Calculated properties

We ran HSE on C3H3N3S3 (space group P-1, #2) and found that its calculated minimum vertical gap between the valence and conduction bands is 3.10 eV and its calculated band gap including spin-orbit coupling is 3.00 eV.

When AgBO2 (space group C2/m) is calculated with r²SCAN, the calculated minimum vertical gap between the valence and conduction bands is 2.10 eV.

We ran HSE on Tl6TeS2 (space group P31m) and found that its calculated minimum vertical gap between the valence and conduction bands is 1.44 eV, its calculated band gap including spin-orbit coupling is 1.05 eV and its calculated minimum direct band gap with spin-orbit coupling is 1.19 eV.

When CsTiON (space group Pca21, #29) is calculated with HSE, the calculated minimum vertical gap between the valence and conduction bands is 3.71 eV and the calculated band gap including spin-orbit coupling is 3.60 eV.

When NaPTeO5 (space group P-1, #2) is calculated with GW (G₀W₀@r2SCAN), the calculated minimum vertical gap between the valence and conduction bands is 6.31 eV, the QP renormalization factor Z_VBM is 0.80, the Z_CBM is 0.83, the calculated band gap including spin-orbit coupling is 6.09 eV and the calculated minimum direct band gap with spin-orbit coupling is 6.25 eV. Experiment gives NaPTeO5 (P-1) a band gap of 3.83 eV (powder, 298 K, UV-vis-NIR diffuse reflectance).

We ran HSE on beta-LaSc3(BO3)4 (space group R32) and found that its calculated minimum vertical gap between the valence and conduction bands is 6.48 eV and its calculated band gap including spin-orbit coupling is 6.33 eV.

When Li5TcN4 (space group Pmmn) is calculated with HSE, the calculated minimum vertical gap between the valence and conduction bands is 3.34 eV and the calculated band gap including spin-orbit coupling is 3.34 eV.

We ran HSE on NaSn2Cl5 (space group Pnnm, #58) and found that its calculated minimum vertical gap between the valence and conduction bands is 3.74 eV, its calculated band gap including spin-orbit coupling is 3.70 eV and its calculated minimum direct band gap with spin-orbit coupling is 3.70 eV.

When CaV2O5 (space group Cmcm) is calculated with HSE, the calculated minimum vertical gap between the valence and conduction bands is 3.58 eV.

We ran HSE on AgIrTe2 (space group R-3m, #166) and found that its calculated minimum vertical gap between the valence and conduction bands is 1.67 eV, its calculated band gap including spin-orbit coupling is 0.33 eV and its calculated minimum direct band gap with spin-orbit coupling is 1.47 eV.

When KPb2P5O15 (space group Pc, #7) is calculated with HSE, the calculated minimum vertical gap between the valence and conduction bands is 5.78 eV, the calculated band gap including spin-orbit coupling is 5.30 eV and the calculated minimum direct band gap with spin-orbit coupling is 5.30 eV.

When Ba2Cu2AlF12 (space group P-1, #2) is calculated with HSE, the calculated minimum vertical gap between the valence and conduction bands is 0.91 eV.

When CaLaIrO6 (space group P-31c, #163) is calculated with HSE, the calculated minimum vertical gap between the valence and conduction bands is 0.37 eV.

When Cd3ZnTe4 (space group I-42m, #121) is calculated with GW (G₀W₀@r2SCAN), the calculated minimum vertical gap between the valence and conduction bands is 2.01 eV, the QP renormalization factor Z_VBM is 0.78, the Z_CBM is 0.80, the calculated band gap including spin-orbit coupling is 1.75 eV and the calculated minimum direct band gap with spin-orbit coupling is 1.75 eV.

When Lu2Te5O13 (space group P-1, #2) is calculated with HSE, the calculated minimum vertical gap between the valence and conduction bands is 4.31 eV, the calculated band gap including spin-orbit coupling is 4.12 eV and the calculated minimum direct band gap with spin-orbit coupling is 4.25 eV.

When CsSb(AsO4)2 (space group P-3) is calculated with HSE, the calculated minimum vertical gap between the valence and conduction bands is 4.60 eV, the calculated band gap including spin-orbit coupling is 4.41 eV and the calculated minimum direct band gap with spin-orbit coupling is 4.58 eV.

We ran HSE on Li2AlH5 (space group Cmcm) and found that its calculated minimum vertical gap between the valence and conduction bands is 4.22 eV and its calculated band gap including spin-orbit coupling is 4.06 eV.

When BaYCuSe3 (space group Cmcm, #63) is calculated with HSE, the calculated minimum vertical gap between the valence and conduction bands is 2.08 eV and the calculated band gap including spin-orbit coupling is 1.72 eV.

When LaCuW2O8 (space group P-1, #2) is calculated with HSE, the calculated minimum vertical gap between the valence and conduction bands is 2.85 eV, the calculated band gap including spin-orbit coupling is 2.63 eV and the calculated minimum direct band gap with spin-orbit coupling is 2.81 eV.

When ErAsTe (space group Pnma, #62) is calculated with r²SCAN (remark: 4f levels left out), the calculated minimum vertical gap between the valence and conduction bands is 0.39 eV, the calculated band gap including spin-orbit coupling is 0.30 eV and the calculated minimum direct band gap with spin-orbit coupling is 0.34 eV.

When Li3CaCuN2 (space group Imma, #74) is calculated with HSE, the calculated minimum vertical gap between the valence and conduction bands is 1.33 eV and the calculated band gap including spin-orbit coupling is 1.12 eV.

When CsAlSnF6 (space group Cm, #8) is calculated with HSE, the calculated minimum vertical gap between the valence and conduction bands is 6.29 eV, the calculated band gap including spin-orbit coupling is 5.69 eV and the calculated minimum direct band gap with spin-orbit coupling is 6.23 eV.

We ran HSE on Y2CSe (space group R-3m, #166) and found that its calculated minimum vertical gap between the valence and conduction bands is 0.85 eV, its calculated band gap including spin-orbit coupling is 0.29 eV and its calculated minimum direct band gap with spin-orbit coupling is 0.84 eV.

When Cs3Bi2Br6Cl3 (space group P-3m1) is calculated with r2SCAN+rVV10, the calculated minimum vertical gap between the valence and conduction bands is 2.93 eV and the calculated band gap including spin-orbit coupling is 2.04 eV.